{"formula": "Fe₅Ge₂", "sg": "C2/m", "xc": "r²SCAN+rVV10", "volume [Å³ per atom]": 12.3}
{"formula": "CoTiO3", "sg": "R3c", "xc": "r²SCAN+U", "volume [Å³ per atom]": 10.3, "experiment": "CoTiO3 (R-3): volume = 10.27 Å³/atom (diffraction)"}
{"formula": "Tb₃Ir₂Ge₃", "sg": "Cmcm", "xc": "DFT (r2SCAN)", "volume [Å³ per atom]": 20.2}
{"formula": "Ca2NiWO6", "sg": "P21/c", "xc": "r²SCAN+U", "volume [Å³ per atom]": 11.5, "experiment": "volume = 11.50 Å³/atom (diffraction)"}
{"formula": "Nd₂MgZnAs₂O₂", "sg": "P4̄m2", "xc": "r²SCAN+rVV10", "volume [Å³ per atom]": 18.8}
{"formula": "HfZr₂C₃", "sg": "P3̄m1", "xc": "OFR2", "volume [Å³ per atom]": 12.8}
{"formula": "NaTiSe₂", "sg": "R3̄m", "xc": "DFT (r2SCAN)", "volume [Å³ per atom]": 21.2}
{"formula": "LiHgPS₄", "sg": "I4̄", "xc": "DFT (r2SCAN)", "volume [Å³ per atom]": 23.6}
{"formula": "CaNi₂As₂", "sg": "I4/mmm", "xc": "DFT (r2SCAN)", "volume [Å³ per atom]": 16.3}
{"formula": "TaVO₄", "sg": "I4₁md", "xc": "hybrid DFT (HSE06)", "volume [Å³ per atom]": 11.0}
{"formula": "SnV₃O₈", "sg": "P1", "xc": "r²SCAN+U", "volume [Å³ per atom]": 10.3}
{"formula": "Ba₄AsS₂", "sg": "Cmcm", "xc": "DFT (r2SCAN)", "volume [Å³ per atom]": 37.1}
{"formula": "Gd3YO6", "sg": "R-3", "xc": "DFT (r2SCAN)", "volume [Å³ per atom]": 15.6}
{"formula": "Y₄SbTe₃", "sg": "I4/mmm", "xc": "r²SCAN+rVV10", "volume [Å³ per atom]": 29.1}
{"formula": "LiInSe₂", "sg": "R3̄m", "xc": "hybrid DFT (HSE06)", "volume [Å³ per atom]": 21.5}
{"formula": "Ca5Al2Bi6", "sg": "Pbam", "xc": "r²SCAN+rVV10", "volume [Å³ per atom]": 30.5}
{"formula": "Ca₄MgGa₈O₁₇", "sg": "P1", "case": "spin-paired calculation", "xc": "r²SCAN+U", "volume [Å³ per atom]": 11.4}
{"formula": "YIrSn", "sg": "Pnma", "xc": "DFT (r2SCAN)", "volume [Å³ per atom]": 21.2}
{"formula": "BaNiGe₂", "sg": "Cmcm", "xc": "DFT (r2SCAN)", "volume [Å³ per atom]": 21.8}
{"formula": "Ba₄SbAsO", "sg": "I4mm", "xc": "DFT (r2SCAN)", "volume [Å³ per atom]": 35.1}
{"formula": "TiFe₅", "sg": "Cmmm", "xc": "DFT (r2SCAN)", "volume [Å³ per atom]": 12.2}
{"formula": "CoSn", "sg": "P2₁3", "xc": "DFT-PBEsol", "volume [Å³ per atom]": 15.1}
{"formula": "MnTl3", "sg": "P42/mnm", "xc": "DFT (r2SCAN)", "volume [Å³ per atom]": 26.7}
{"formula": "SrCa₃O₄", "sg": "Cmmm", "xc": "r²SCANh", "volume [Å³ per atom]": 14.6}
{"formula": "SrP", "sg": "P-62m", "xc": "hybrid DFT (HSE06)", "volume [Å³ per atom]": 28.3, "experiment": "volume = 28.14 Å³/atom (diffraction)"}
{"formula": "Ti₂Mn₄Al₃", "sg": "P3̄m1", "case": "spin-paired calculation", "xc": "DFT (r2SCAN)", "volume [Å³ per atom]": 12.8}
{"formula": "Ag₂CuAsSe₄", "sg": "I4̄2m", "xc": "DFT (r2SCAN)", "volume [Å³ per atom]": 24.3}
{"formula": "MgZn₄S₅", "sg": "I4̄", "xc": "r²SCAN+rVV10", "volume [Å³ per atom]": 19.9}
{"formula": "andalusite-type Al₂GeO₅", "xc": "hybrid DFT (HSE06)", "volume [Å³ per atom]": 11.3}
{"formula": "ScHfSi₂", "sg": "P2₁/m", "xc": "DFT (r2SCAN)", "volume [Å³ per atom]": 17.4}
{"formula": "D022 TaAl₃", "sg": "I4/mmm", "xc": "DFT (r2SCAN)", "volume [Å³ per atom]": 15.6, "experiment": "volume = 15.75 Å³/atom (293 K, diffraction)"}
{"formula": "Cu3Au-type Pt₃In", "xc": "DFT (r2SCAN)", "volume [Å³ per atom]": 16.2, "experiment": "volume = 15.86 Å³/atom (diffraction)"}